First-principles data

Within r²SCAN, Ca2NiAuIn4 (space group Amm2) is found to have an average distance from Au to its 9 nearest neighbors of 2.935 Å.
Within PBEsol+DMFT, Hf2FePd9 (space group P-3m1, #164) (remark: not the ground state) is found to have a maximum PM-phase persistent d-shell moment of 2.989 μ_B and a largest instantaneous d-electron local moment of 3.084 μ_B.
AlB2P2As (space group I-4m2, #119) was studied in GGA-PBEsol (remark: doubtful), where its ε(0) equals 11.2.
MgZnO2 (space group R3m, #160) (-2% biaxial strain in the (0001) plane) was studied in HSE06@PBE, where its calculated band-gap energy equals 3.50 eV. When MgZnO2 (alloy, P63mc) is measured, the band gap is 4.5 eV (film).
Within GGA-PBEsol, HfTiGe (space group Ima2) is found to have a bulk modulus of 140 GPa.
α-TiCr2 (+1% uniaxial strain along [111]) was studied in r²SCAN, where its average volume per atom equals 13.3 A^3/atom. Experiment gives unstrained TiCr2 (P63/mmc) a volume of 14.05 Å³/atom (diffraction).
CaTlInCl4 (space group Cm, #8) was studied in r2SCAN+rVV10+SOC, where its heat of formation equals -1.79 eV atom⁻¹.
ScAl5N6 (space group P3m1, #156) (+1.5% biaxial strain in the (0001) plane) was studied in HSE, where its calculated lowest direct band-gap energy E_dir equals 4.307 eV.
Ag2GaBO4 (space group I-4, #82) was studied in GGA-PBEsol (remark: without LO-TO splitting), where its maximum zone-center phonon frequency (no LO-TO splitting) equals 856 1/cm.
NbPd2Sn (space group Fm-3m) was studied in vdW-DF3-opt2, where its heat of formation equals -0.30 eV atom⁻¹.
Ag5Ge (space group Amm2, #38) was studied in PET-OMat-S (machine-learned potential), where its average volume per atom equals 17.8 A^3/atom.
Within r²SCAN, W2MoRu (space group Fm-3m, #225) is found to have a density of states within about 0.2 eV of the Fermi energy of 1.052 states/eV per atom and a mean Fermi velocity ⟨v_F⟩ of 4.075 10⁵ m/s.
Nb2TiAu2 (space group I4/mmm, #139) (on the lattice of Nb2VAu2) was studied in LAK, where its density of states within about 0.2 eV of the Fermi energy equals 0.899 states/eV per atom.
AgAlSnS4 (space group I-4) (-0.8% biaxial strain in the (001) plane) was studied in r²SCAN, where its wavenumber of the lowest-lying optical phonon at the Brillouin zone centre (negative if imaginary) equals 57.85 1/cm, its one-third of the trace of the high-frequency dielectric tensor equals 5.643, its mean long-wavelength refractive index equals 2.376 and its birefringence Δn (n_e − n_o) equals -0.025.
Zr3PdPtNiAl3 (space group P-6, #174) was studied in HSE, where its calculated band-gap energy equals 0.00 eV.
NiCu3 (space group P4/mmm, #123) was studied in r²SCAN, where its phonon contribution to the basal-plane electrical resistivity at room temperature equals 3.090 μΩ cm, its ρ_c (phonon-limited, 300 K) equals 2.950 μΩ cm, its EPC constant λ equals 0.133 and its electron mean free path (EMFP) at room temperature equals 26.11 nm. Experimentally, Cu0.75Ni0.25 (alloy, Fm-3m) has a resistivity of 30.6 μΩ cm (polycrystal, 293 K, annealed, nominal composition).
Within HSE, WNi8 (space group I4/mmm) is found to have a calculated band-gap energy of 0.00 eV.
NaLi3Se2 (space group P-4m2, #115) (on the lattice of NaLi3S2) was studied in r2SCAN+D3(BJ), where its calculated lowest direct band-gap energy E_dir equals 3.484 eV.
YSc4AlN6 (space group P-3m1, #164) was studied in LDA, where its average volume per atom equals 10.9 A^3/atom.
Within GGA-PBEsol, ZnO (space group I4/m, #87) is found to have a heat of formation of -1.36 eV atom⁻¹. In the lab, ZnO (hexagonal, P63mc) shows a formation enthalpy of -348 kJ/mol (293 K).
Within GGA-PBEsol, CoB (space group Pnma, #62) (remark: without LO-TO splitting) is found to have a maximum zone-center phonon frequency (no LO-TO splitting) of 721 1/cm.
V3N (space group P6322, #182) (on the lattice of Fe3N) was studied in r²SCAN, where its density of states within about 0.2 eV of the Fermi energy equals 1.098 states/eV per atom.
Li5NBr2 (space group Immm, #71) (+2.25% shear strain between [010] and [100]) was studied in rSCAN, where its E(ε) − E(0) equals 0.670 meV/atom and its shearing stress equals 0.556 GPa.
TiHf2B6 (space group P6/mmm, #191) was studied in r²SCAN, where its density equals 9.151 g cm⁻³, its mean nearest-neighbour distance equals 2.004 Å, its unit-cell parameter a equals 5.369 Å, its unit cell dimension c equals 3.414 Å and its average Ti-site bond length (12 nearest neighbors) equals 2.459 Å.
Na2LiTlI4 (space group Cmmm, #65) was studied in r²SCAN, where its electron band mass equals 0.41 m0.
Within TPSS, GeHgSe2 (space group R3m, #160) (remark: doubtful: it includes the strain energy of another functional's geometry) is found to have a heat of formation of -0.03 eV atom⁻¹.
Au2Mn (space group C2/m, #12) was studied in r2SCAN+rVV10, where its average volume per atom equals 16.4 A^3/atom.
Within GGA-PBEsol, B2Al2NAs3 (space group C2) is found to have an average volume per atom of 14.6 A^3/atom.
Within GGA-PBEsol, Hf2S (space group P63/mmc, #194) (-0.75% biaxial strain in the (0001) plane) is found to have an average volume per atom of 18.7 A^3/atom.
Within r²SCAN, NaPtAgGe2 (space group I-4m2, #119) is found to have an elastic stiffness constant C33 of 118.3 GPa, an elastic stiffness constant C44 of 18.01 GPa, a Hill-averaged Poisson ratio of 0.397, a polycrystalline longitudinal elastic wave velocity v_l of 3.472 km s⁻¹, an aggregate shear-wave velocity V_S of 1.436 km s⁻¹ and a Θ_D (elastic) of 179.9 K.
SrZrCu2Zn2 (space group P-3m1, #164) was studied in r2SCAN+SOC, where its density of states within about 0.2 eV of the Fermi energy equals 0.628 states/eV per atom.
SrNbNO2 (space group P4mm, #99) (+4.5% shear strain between [100] and [001]) was studied in GGA-PBEsol, where its wavenumber of the lowest-lying optical phonon at the Brillouin zone centre (negative if imaginary) equals 129.5 1/cm, its one-third of the trace of the high-frequency dielectric tensor equals 5.738 and its mean long-wavelength refractive index equals 2.395.